Calculated properties

monoclinic O₇PTmW (P2₁) | PET-OMat, harmonic, on a structure that the potential relaxed and DFT didn't | frequency of the softest zone-centre optic mode with a machine-learning interatomic potential (negative when imaginary) 27 cm^-1 | ML-potential frequency of the top Gamma-point phonon excluding the LO shift 1053 cm^-1 | phonon ω_min over cell-doubling q (ML potential, < 0 if imaginary) 12 cm^-1 | largest imaginary phonon frequency from a machine-learning potential (given as negative, 0 if none) 0 cm^-1 | highest phonon wavenumber calculated with a machine-learning force field 1118 cm^-1 | average phonon frequency from a machine-learning interatomic potential 432 cm^-1
CaGaSb2 (Cm) | DFT (r2SCAN) | E_f -0.6 eV atom⁻¹
tetragonal GeLi₈N₂O₃ (I4̄m2) | hybrid DFT (HSE06) | theoretical lowest direct bandgap 4.06 eV
monoclinic O₂P (P2₁/m) | r²SCAN+rVV10 | E_f -1.9 eV atom⁻¹
rhombohedral F₃Ir₂K₃O₆ (R3̄c) | hybrid DFT (HSE06) | theoretical lowest direct bandgap 2.36 eV
tetragonal Cr₆Ga₄Pd (I4/mmm) | DFT (r2SCAN) | mass per unit volume 7.69 g/cm3 | formation energy with respect to competing phases 43 meV per atom | cohesive energy Ec 3.46 eV atom⁻¹ | electronic density of states at the Fermi level N(EF) 0.36 per eV per atom
orthorhombic Si₃N₄ (trisilicon tetranitride) (Pmn2₁), non-spin-polarized | DFT (r2SCAN) | mean atomic volume 10 Å³ per atom [experiment: Si3N4 (P63/m): volume = 10.39 Å³/atom (200 K, diffraction)]
V5O12 (I-4), (100) surface | DFT (r2SCAN) | surface energy σ 0.4 J/m^2
orthorhombic MgRu₂Se₅ (Pca2₁) | r²SCAN+rVV10 | mass per unit volume 6.82 g/cm3 | formation energy with respect to competing phases 65 meV per atom | cohesive energy Ec 4.30 eV atom⁻¹
BPO4 (C2221) | hybrid DFT (HSE06) | theoretical bandgap energy 9.0 eV
triclinic O₈TiV₃ (P1) | r²SCAN+U | B0 169 GPa
triclinic N₄NaTaW (P1̄) | DFT (r2SCAN) | mean atomic volume 13 Å³ per atom
LaBi2ScO6 (P21) | r²SCAN+rVV10 | mean atomic volume 15 Å³ per atom
monoclinic Ag₂As₂O₇Sr (C2) | AFQMC on cohesion (against r²SCAN) | change in cohesive energy on going from DFT to auxiliary-field QMC 0.02 eV atom⁻¹
triclinic MnO(OH)·H₂O (P1) | r²SCAN+U | mean atomic volume 8 Å³ per atom
monoclinic Ag₂Be₂S₅Sn (P2₁) | r²SCAN+rVV10 | mean atomic volume 19 Å³ per atom
monoclinic LiO₂Ti (C2/m) | DFT-PBEsol | mean atomic volume 9 Å³ per atom
cubic GeV (Pm3̄m) | DFT (r2SCAN) | E_f -0.1 eV atom⁻¹
monoclinic O₄OsSc (P2₁/c) | DFT (r2SCAN) | magnetization M 0.0 μ_B/atom
trigonal Ga₂S₅V₂ (P3̄m1) | DFT (r2SCAN) | magnetization M 0.0 μ_B/atom
rhombohedral InOW (R3̄m) | DFT (r2SCAN) | mass per unit volume 10.56 g/cm3 | formation energy with respect to competing phases 198 meV per atom | cohesive energy Ec 5.25 eV atom⁻¹ | electronic density of states at the Fermi level N(EF) 0.25 per eV per atom
Ga2Se2S (Cc) | G0W0 with spin-orbit coupling | theoretical bandgap energy 3.0 eV
tetragonal CoFe₈Mg₃O₁₆ (I4̄2d) | r²SCAN+U | mass per unit volume 4.57 g/cm3 | formation energy with respect to competing phases 36 meV per atom
monoclinic O₂SrY (P2/m) | DFT (r2SCAN) | mean atomic volume 18 Å³ per atom